Computed values

| Formula | Space group | Case | Method | Remark | Result | experiment |
|---|---|---|---|---|---|---|
| Th3P4-type titanium(IV) nitride | I-43d, No. 220 | - | PBEsol | - | longitudinal speed of sound in a polycrystal 9.131 km/s; transverse speed of sound in a polycrystal 5.273 km/s; elastic Debye temperature 849.4 K | - |
| TiV6Ga | Amm2 | - | rMS-RPBEl | doubtful: it includes the strain energy of another functional's geometry | formation energy -0.1 eV/atom | - |
| Sc3Ru2Ni | Cmmm | - | HSE06 | - | density of states within about 0.2 eV of the Fermi level 0.388 states/eV per atom | - |
| Cu5Ge | C2/m | - | r2SCAN+SOC | - | computed band gap 0.0 eV | - |
| In<sub>2</sub>K<sub>3</sub>I<sub>5</sub> | C2/m, No. 12 | - | PET-MAD-S 1.6 (machine-learned potential) | - | formation energy -1.3 eV/atom | - |
| V2MoRu | Fm-3m | - | PET-OMAD-S (machine-learned potential) | - | bulk modulus 239 GPa | - |
| Ag<sub>5</sub>Pt<sub>2</sub> | C2/m, No. 12 | - | EAM (force field) | - | shear modulus (Hill average) 41.55 GPa; Young's modulus (Hill average) 112.7 GPa; Poisson's ratio (Hill average) 0.356; longitudinal speed of sound in a polycrystal 3.658 km/s; transverse speed of sound in a polycrystal 1.731 km/s; elastic Debye temperature 230.6 K | - |
| As2Se3 | P-3m1 | - | optB88-vdW | - | volume 25 Å³/atom | As2Se3 (P21/c): volume = 25.93 Å³/atom (diffraction) |
| Mn<sub>2</sub>CaP<sub>2</sub> | P2<sub>1</sub>/m, No. 11 | - | HSE06 | doubtful: it relaxed to a cell whose proportions differ from the given one's by over 8% | formation energy -0.8 eV/atom | - |
| GdGeO | C2/m, No. 12 | on the lattice of GdSiO | PBEsol | - | magnetic moment 0.0 μB/atom | - |
| Mo<sub>2</sub>SrO<sub>4</sub> | I4<sub>1</sub>/amd, No. 141 | - | rSCAN | - | largest spin moment on one atom 2.275 μB | - |
| Hg<sub>5</sub>Se<sub>3</sub>Te<sub>2</sub> | C2/m, No. 12 | - | GAM | doubtful: it includes the strain energy of another functional's geometry | formation energy 0.2 eV/atom | - |